First-principles data

Formula & Symmetry & System & Functional & Remark & V/N [Å³ per atom] & experiment \\
\hline
ordered ReSe1.5Te0.5 & P3m1 & - & r2SCAN+rVV10 & - & 22.0 & - \\
Cs4CrGeBr12 & R-3m & uniaxial strain ∥ [0001]: +3% & PBEsol & - & 33.5 & - \\
Ta4CoNi & Cccm & - & PET-OMat-S (machine-learned potential) & - & 15.6 & - \\
Sc3MoHf3N8 & R-3m & - & PBEsol & - & 11.6 & - \\
Nb5VCoAu & Pmm2 & - & PET-OMat-S (machine-learned potential) & - & 16.7 & - \\
KLaTi2O6 & P4/mmm & - & r2SCAN & - & 12.0 & - \\
CaAg2SnSe4 & I-42m & - & r2SCAN & - & 29.3 & - \\
vacancy-ordered double perovskite cesium platinum iodide & - & +0.75% equibiaxial strain in (111) & PBEsol & - & 40.4 & unstrained Cs2PtI6 (Fm-3m): volume = 40.73 Å³/atom (diffraction) \\
Y2Co5P2 & P4/mmm & - & r2SCAN & doubtful & 13.9 & - \\
mu-Nb6Co7 & R-3m & - & PBEsol & - & 13.2 & - \\
VW3O8 & Immm & - & PBEsol & - & 10.7 & - \\
Ba2Ag2Te2Se & C2/m & - & PBEsol & - & 32.4 & - \\